Simulation summary

[DFT (PBEsol)] YScAlN3 (yttrium scandium aluminum nitride) in Imm2, No. 44, -3% biaxial strain in the (010) plane: cell length a = 3.048 Å, cell parameter along the b axis = 4.733 Å, c = 9.158 Å, mass density = 5.099 g/cc, mean nearest-neighbor separation = 2.092 Å, shortest Sc–neighbor distance in the first coordination shell = 2.095 Å
[DFT (PBE)] PdNiGe2 (palladium nickel germanide) in Pmn2_1, No. 31, -2.4% biaxial strain in the (010) plane: cell length a = 3.468 Å, cell parameter along the b axis = 5.807 Å, c = 5.946 Å, mass density = 8.608 g/cc, mean nearest-neighbor separation = 2.425 Å, shortest Ge–neighbor distance in the first coordination shell = 2.418 Å
[r2SCAN meta-GGA] L11 CuPt in R-3m, No. 166: cell length a = 2.724 Å, c = 12.75 Å, mass density = 15.73 g/cc, mean nearest-neighbor separation = 2.644 Å, shortest Cu–neighbor distance in the first coordination shell = 2.644 Å, maximum distance from Cu to its first-shell neighbors = 2.724 Å [measured: a = 2.7, c = 12.9 Å (L1_1 (rhombohedral, ordered)); CuPt (rhombohedral mineral, R-3m): density = 15.63 g/cm³ (calculated from X-ray cell)]
[DFT (PBEsol)] Au3Ag2Cu7 in P-4m2: cell length a = 3.770 Å, c = 11.54 Å, mass density = 12.67 g/cc, mean nearest-neighbor separation = 2.636 Å
[PBE+U] Gd5Ni6In11 in Cmmm: cell length a = 14.56 Å, cell parameter along the b axis = 14.65 Å, c = 4.352 Å
[r2SCAN+D3(BJ)] NbMo3S8 (niobium molybdenum sulfide) in Pmm2, No. 25: cell length a = 3.215 Å, cell parameter along the b axis = 12.16 Å, c = 5.570 Å, mass density = 4.858 g/cc, mean nearest-neighbor separation = 2.410 Å, shortest Nb–neighbor distance in the first coordination shell = 2.433 Å
[PBE+U] CaCuMnF6 (calcium copper manganese fluoride) in P-31c, No. 163: cell length a = 5.433 Å, c = 9.800 Å
[DFT (PBE)] orthorhombic barium titanium oxide, +1% uniaxial strain along [010]: cell length a = 3.964 Å, cell parameter along the b axis = 5.866 Å, c = 5.878 Å, mass density = 5.667 g/cc, mean nearest-neighbor separation = 2.064 Å, shortest Ba–neighbor distance in the first coordination shell = 2.785 Å [measured: BaTiO3 (Amm2): a = 3.981, b = 5.671, c = 5.69 Å (diffraction, on the paper's own axes); unstrained BaTiO3 (phase not stated): density = 6.02 g/cm³ (with 0.45 wt% Fe2O3)]
[PBE+U] LiCo2F6 (lithium cobalt fluoride) in P4_2nm, No. 102: cell length a = 4.660 Å, c = 9.308 Å
[r2SCAN meta-GGA] GaAl3O6 in R-3: cell length a = 4.871 Å, c = 13.51 Å, mass density = 4.425 g/cc, mean nearest-neighbor separation = 1.858 Å
[DFT (PBEsol)] TiWTe8 (titanium tungsten telluride) in P422, No. 89, +2.4% biaxial strain in the (001) plane: cell length a = 6.581 Å, c = 6.707 Å, mass density = 7.159 g/cc, mean nearest-neighbor separation = 2.824 Å, shortest W–neighbor distance in the first coordination shell = 2.820 Å, maximum distance from W to its first-shell neighbors = 2.820 Å
[PBE+U] EuNi2Si in Pnma: cell length a = 7.278 Å, cell parameter along the b axis = 6.267 Å, c = 5.779 Å
[DFT (PBEsol)] hcp Rh in P63/mmc: cell length a = 2.688 Å, c = 4.329 Å, average Rh-site bond length (12 nearest neighbors) = 2.676 Å
[PBE+D3(BJ)] ordered FeS0.5Se0.5 in P4mm, No. 99 (remark: doubtful): cell length a = 3.609 Å, c = 5.086 Å, mass density = 5.582 g/cc, mean nearest-neighbor separation = 2.186 Å
[DFT (PBE)] AsAl2BN4 in Pm, No. 6: cell length a = 5.188 Å, cell parameter along the b axis = 2.884 Å, c = 5.222 Å, mass density = 4.159 g/cc, mean nearest-neighbor separation = 1.766 Å, lattice angle β of the conventional cell = 90.42 °
[DFT (PBEsol)] Ni3TeO6 in R3, +2% biaxial strain in the (0001) plane: cell length a = 5.170 Å, c = 13.46 Å, mass density = 6.394 g/cc, mean nearest-neighbor separation = 2.006 Å, shortest Ni–neighbor distance in the first coordination shell = 2.014 Å, maximum distance from Ni to its first-shell neighbors = 2.131 Å [measured: unstrained Ni3TeO6 (R3): a = 5.103, c = 13.755 Å (diffraction)]
[DFT (PBEsol)] RuNiSi4 (ruthenium nickel silicide) in R-3m, No. 166: cell length a = 3.862 Å, c = 19.38 Å, mass density = 5.416 g/cc, mean nearest-neighbor separation = 2.352 Å, shortest Si–neighbor distance in the first coordination shell = 2.325 Å, maximum distance from Si to its first-shell neighbors = 2.871 Å
[DFT (PBE)] Ti2RuIrO8 (titanium ruthenium iridium oxide) in Cmm2, No. 35, -2% uniaxial strain along [010]: cell length a = 6.562 Å, cell parameter along the b axis = 6.459 Å, c = 6.056 Å, mass density = 6.690 g/cc, mean nearest-neighbor separation = 1.944 Å, shortest Ti–neighbor distance in the first coordination shell = 1.926 Å
[DFT (PBEsol)] BaCaMoWO8 in I-4: cell length a = 5.438 Å, c = 11.90 Å, mass density = 5.523 g/cc, mean nearest-neighbor separation = 1.910 Å
[DFT (PBEsol)] TaScCO in P-6m2, No. 187: cell length a = 3.117 Å, c = 10.76 Å, mass density = 9.316 g/cc, mean nearest-neighbor separation = 2.177 Å
[DFT (PBE)] ordered In0.75Ga0.25P in Cm, No. 8, -1% biaxial strain in the (100) plane: cell length a = 15.34 Å, cell parameter along the b axis = 4.082 Å, c = 7.078 Å, mass density = 4.538 g/cc, mean nearest-neighbor separation = 2.473 Å, shortest In–neighbor distance in the first coordination shell = 2.520 Å
[DFT (PBEsol)] InGaAlN3 (indium gallium aluminum nitride) in P3m1, No. 156, +2.4% uniaxial strain along [11-20]: cell length a = 3.266 Å, c = 16.01 Å, mass density = 5.606 g/cc, mean nearest-neighbor separation = 1.949 Å, shortest Ga–neighbor distance in the first coordination shell = 1.924 Å, maximum distance from Ga to its first-shell neighbors = 2.003 Å
[DFT (PBEsol)] δ2-molybdenum mononitride, +0.8% biaxial strain in the (11-20) plane: cell length a = 2.844 Å, c = 5.691 Å, mass density = 9.225 g/cc, mean nearest-neighbor separation = 2.167 Å, shortest N–neighbor distance in the first coordination shell = 2.167 Å, maximum distance from N to its first-shell neighbors = 2.170 Å [measured: unstrained MoN (phase not stated): density = 9180 kg/m³]
[DFT (PBE)] PbPdO2 in Imma: cell length a = 5.514 Å, cell parameter along the b axis = 9.588 Å, c = 4.772 Å, mass density = 9.101 g/cc, mean nearest-neighbor separation = 2.138 Å [measured: a = 5.463, b = 9.46, c = 4.66 Å (diffraction, on the paper's own axes)]